Crystal  Space group  Case  Functional  Remark  Result  measured
InNiSi  I4mm, #107  -  r2SCAN+rVV10  -  calculated band gap 0.00 eV  -
purple plague (AuAl₂)  -  under uniaxial strain of +0.5% in the [111] direction  PET-OMAD-S (machine-learned potential)  -  elastic strain energy 0.154 meV/atom; σ (uniaxial, tension positive) 0.583 GPa  -
Cd2MoSiO6  Fm-3m  -  MACE-MPA-0 (machine-learned potential)  -  average volume per atom 11.1 A^3/atom  -
periclase (magnesium oxide)  -  -  r2SCAN+D3(BJ)  -  average volume per atom 9.2 A^3/atom  volume = 9.31 Å³/atom (296 K, diffraction)
InAu  P4/mmm, #123  -  rSCAN  doubtful  avg. Fermi velocity vF 11.01 10⁵ m/s  -
hexagonal CsMgCl3  P63/mmc  +1.5% uniaxial strain along [0001]  r2SCAN+rVV10  -  hole eff. mass (directional harmonic avg.) 1.885 m₀; elastic strain energy 0.976 meV/atom; σ (uniaxial, tension positive) 0.917 GPa  -
GeC₂O₆  C222, #21  -  DFT (PBE)  -  average electron effective mass 0.72 m₀  -
Co₆MoW  P-6m2, #187  at 5 GPa  DFT (PBEsol)  -  relative volume change -1.606 %  -
Co₂FeMn  I-4m2, #119  in the MnFePt₂ lattice  DFT (PBEsol)  -  density of states N(E) averaged over approximately EF ± 0.2 eV 1.569 states/eV per atom; avg. Fermi velocity vF 1.620 10⁵ m/s; spin polarisation near the Fermi level -15.94 %; maximum local spin moment 3.085 μB  -
Ta₂LiKO₆  R3, #146  (0001) biaxial strain, ε = -2.4%  DFT (PBE)  doubtful  hole eff. mass (directional harmonic avg.) 2.272 m₀  -
CrBaO₂  P4/mmm, #123  (001) biaxial strain, ε = -3%  PET-OMat-S (machine-learned potential)  doubtful: it relaxed to a cell whose proportions differ from the given one's by over 8%  elastic strain energy 25.22 meV/atom; mean in-plane stress σ∥ (positive = tensile) -8.464 GPa  -
InSbNAs  R3m, #160  -  MACE-MPA-0 (machine-learned potential)  doubtful: it relaxed to a cell whose proportions differ from the given one's by over 8%  average volume per atom 27.6 A^3/atom  -
ReSeTe  P-6m2, #187  -  LDA (VWN)  -  density of states N(E) averaged over approximately EF ± 0.2 eV 0.983 states/eV per atom  -
Al₂GaP₂As  Imm2, #44  -  HSE06@PBE  -  calculated minimum direct energy gap 2.245 eV  -
PbGe₃  P3m1, #156  -  PET-OMat-S (machine-learned potential)  -  elastic modulus C44 21.00 GPa  -
TiWS₂Se₂  P3m1, #156  -  GFN1-xTB (tight binding)  -  average volume per atom 17.8 A^3/atom  -
germanium difluoride (GeF₂)  Pnma, #62  (010) biaxial strain, ε = +1.5%  PBE0@PBE  -  calculated minimum direct energy gap 6.341 eV  -
hafnium silicate (HfSiO₄)  P2, #3  -  DFT (PBE)  -  ρ_calc 4.046 g/cc; mean nearest-neighbour distance 1.717 angstrom; a-axis lattice constant 6.107 angstrom; unit-cell edge length b 5.612 angstrom; c 9.721 angstrom; angle between the a and c axes of the conventional cell 90.50 deg  HfSiO4 (tetragonal, I41/amd): density = 7 g/cm³ (298 K)
zirconium nitride (ZrN)  P6₃/mmc, #194  (0001) biaxial strain, ε = -1.6%  PET-OMAD-S (machine-learned potential)  -  elastic strain energy 9.665 meV/atom; mean in-plane stress σ∥ (positive = tensile) -8.456 GPa  -
tungsten triselenide (WSe₃)  P4/ncc, #130  -1.5% biaxial strain parallel to (001), zero out-of-plane strain  optB88-vdW  -  calculated band gap 0.39 eV  -
HfSiC₂  P3m1, #156  (11-20) biaxial strain, ε = -1%  DFT (PBE)  -  softest optical mode frequency at q = 0 (negative if unstable) 29.15 cm⁻¹  -
HfZr₃O₈  P4/mmm, #123  at 3 GPa  r2SCAN+SOC  -  average volume per atom 10.8 A^3/atom  -
magnesium germanium arsenide (MgGeAs₂)  I-42d, #122  -  r2SCAN meta-GGA  -  B0 60 GPa  -
Sn₅MgO₆  Cm, #8  -  r2SCAN+D3(BJ)  -  average electron effective mass 0.33 m₀  -